We ran r2SCAN on Ta2WC3 (C2/m, no. 12) (at 5 GPa) and found that its calculated band-gap energy is 0.00 eV. We ran PBE+D3(BJ) on CdSnS3 (R3m, no. 160) (+3% uniaxial strain along [1-100]) and found that its V/N is 21.8 Å³ per atom. We ran rev-vdW-DF2 on WMoSe2Te2 (Cm) (+1.2% uniaxial strain along [010]) and found that its average electron effective mass is 0.52 m_e. We ran LDA on Cs3RbF4 (Cmmm, no. 65) (remark: doubtful: it includes the strain energy of another functional's geometry) and found that its formation energy from the elements is -2.82 eV/atom. We ran PBEsol on Li2TaNbO6 (R3, no. 146) and found that its cell parameter a is 5.201 Å, its unit cell dimension c is 14.19 Å, its crystallographic density D_x is 5.752 g/cm^3, its mean nearest-neighbor separation is 1.948 Å, its distance from tantalum to the closest atom in its first coordination shell is 1.908 Å and its longest Ta–X distance (X = first-shell neighbor) is 2.094 Å. We ran r2SCAN on GeSb2Se2Te2 (Imm2, no. 44) (at 0.5 GPa) and found that its longest Se–X distance (X = first-shell neighbor) is 3.055 Å and its volume change is -1.438 %. When Hf5S6Se4 (P3m1, no. 156) is calculated with SevenNet-0+D3(BJ) (machine-learned potential), the V/N is 22.3 Å³ per atom. We ran rev-vdW-DF2 on CrGaS2I2 (Pmm2, no. 25) and found that its formation energy from the elements is -0.70 eV/atom. We ran PBE on LiGaSTe (P3m1) and found that its cell parameter a is 3.792 Å, its unit cell dimension c is 6.736 Å, its crystallographic density D_x is 4.678 g/cm^3 and its mean nearest-neighbor separation is 2.657 Å. When AgAsO3 (C2/c) (+5.4% shear strain between [100] and [010]) is calculated with r2SCAN, the calculated direct band gap is 1.192 eV. We ran r2SCAN+rVV10 on 2H-WSSe (P63mc) (+3% shear strain between [1-100] and [11-20]) and found that its calculated band-gap energy is 1.05 eV. When WSSe (P3m1) is measured, the optical gap is 1.9 eV (film, 1 layer, 0 K, photoluminescence). We ran PBE on PbSrRu2O6 (Imm2) and found that its V/N is 12.6 Å³ per atom. We ran LDA on SnCuO2 (P4/nmm) and found that its V/N is 13.8 Å³ per atom. We ran HSE06@PBE on MgZnO2 (P3m1, no. 156) (+1% biaxial strain in the (0001) plane) and found that its calculated band-gap energy is 3.29 eV. When MgZnO2 (alloy, P63mc) is measured, the band gap is 4.5 eV (film). We ran PBEsol on Ga4C (P-43m, no. 215) and found that its D(E) averaged from about 0.2 eV below to about 0.2 eV above E_F is 0.327 states/eV per atom. When AuCo2Sn (P-6m2, no. 187) (spins alternating (0001) planes) is calculated with PBEsol, the V/N is 15.9 Å³ per atom. When L12 ScAl3 (Pm-3m) is calculated with PET-OMat-S (machine-learned potential) (remark: without LO-TO splitting), the maximum zone-center phonon frequency (no LO-TO splitting) is 329 cm⁻¹. When NiCu2Al (F-43m) is calculated with SevenNet-0 (machine-learned potential), the lowest optical-branch frequency at the BZ center (negative for an imaginary mode) is 144.9 cm⁻¹. When PtNiCu2 (R-3m, no. 166) is calculated with LAK (remark: doubtful: it includes the strain energy of another functional's geometry), the formation energy from the elements is 0.01 eV/atom. When zincblende niobium mononitride is calculated with PBE, the D(E) averaged from about 0.2 eV below to about 0.2 eV above E_F is 0.713 states/eV per atom and the ΔE relative to I41md is 393.6 meV per atom. We ran PBEsol on MgHgZn2O4 (P3m1, no. 156) and found that its formation energy from the elements is -1.61 eV/atom. When beta-Ag2Te (P21/c) (+1.5% biaxial strain in the (001) plane) is calculated with r2SCAN, the V/N is 23.4 Å³ per atom. As measured, unstrained Ag2Te (P21/c) has a volume of 22.58 Å³/atom (295 K, diffraction). When CsCl-type VFe (-1.5% biaxial strain in the (001) plane, other dimensions held) is calculated with revPBE, the D(E) averaged from about 0.2 eV below to about 0.2 eV above E_F is 1.225 states/eV per atom, the Fermi-surface average of v_F is 2.954 10⁵ m/s, the spin polarisation in the vicinity of the Fermi level is 60.00 %, the maximum atom-resolved spin moment is 1.201 μB, the total energy per atom referenced to zero strain is 7.402 meV per atom and the mean in-plane normal stress in the tension-positive convention is -6.039 GPa. In experiments on unstrained VFe (CsCl type, ordered, Pm-3m), the ordered moment is 1.14 μB (for Fe, approximate, derived from sublattice moments of 80% ordered sample). We ran PET-OMAD-S (machine-learned potential) on LuGaO3 (P6_3/mmc, no. 194) (+0.5% biaxial strain in the (0001) plane) and found that its lowest optical-branch frequency at the BZ center (negative for an imaginary mode) is 68.09 cm⁻¹.